otavite (CdCO3) (R-3c) | r2SCAN (remark: without LO-TO splitting) | top optical phonon 1404 cm-1; vs lab value: highest zone-centre phonon 1393 cm⁻¹ (powder, Raman at ambient conditions)
KNaSmNbO5 (P4/nmm) | r2SCAN (remark: without LO-TO splitting) | top optical phonon 806 cm-1
TiMnIrSn (F-43m) | r2SCAN (remark: without LO-TO splitting) | top optical phonon 223 cm-1
BaLa$_4$Si$_3$O$_{13}$ (P6$_3$) | r2SCAN (remark: without LO-TO splitting) | top optical phonon 987 cm-1
CuGaTeS (I2$_1$2$_1$2$_1$) | r2SCAN (remark: without LO-TO splitting) | top optical phonon 302 cm-1
GaC$_4$N$_2$H$_4$Cl$_3$ (C2/c) | r2SCAN+rVV10 (remark: without LO-TO splitting) | top optical phonon 3207 cm-1
Bi3InSe6 (R3m) | r2SCAN+rVV10 (remark: without LO-TO splitting) | top optical phonon 191 cm-1
C6H3KN2O4 (Cc) | r2SCAN+rVV10 (remark: without LO-TO splitting) | top optical phonon 3210 cm-1
hexagonal FeInO$_3$ (P6$_3$/mmc) | r2SCAN+U (remark: without LO-TO splitting) | top optical phonon 654 cm-1
MgS (R3m) | r2SCAN (remark: without LO-TO splitting) | top optical phonon 409 cm-1; vs lab value: MgS (Fm-3m): highest zone-centre phonon 240 cm⁻¹ (infrared spectroscopy)
Bi$_2$MoO$_6$ (Pca2$_1$) | r2SCAN (remark: without LO-TO splitting) | top optical phonon 947 cm-1; vs lab value: highest zone-centre phonon 853 cm⁻¹ (gamma, powder, Raman)
FeAlO(PO$_4$) (P2$_1$/c) | r2SCAN+U (remark: without LO-TO splitting) | top optical phonon 1178 cm-1
Rb2KVF6 (C2/m) | r2SCAN+U (remark: has imaginary modes; without LO-TO splitting) | top optical phonon 532 cm-1
Rb2TiSi3O9 (P63/m) | r2SCAN (remark: without LO-TO splitting) | top optical phonon 1168 cm-1
hexagonal MnPtGa (P6$_3$/mmc) | r2SCAN (remark: without LO-TO splitting) | top optical phonon 251 cm-1
Cs$_2$La$_2$PaSe$_6$ (C2/m) | r2SCAN+rVV10 (remark: without LO-TO splitting) | top optical phonon 176 cm-1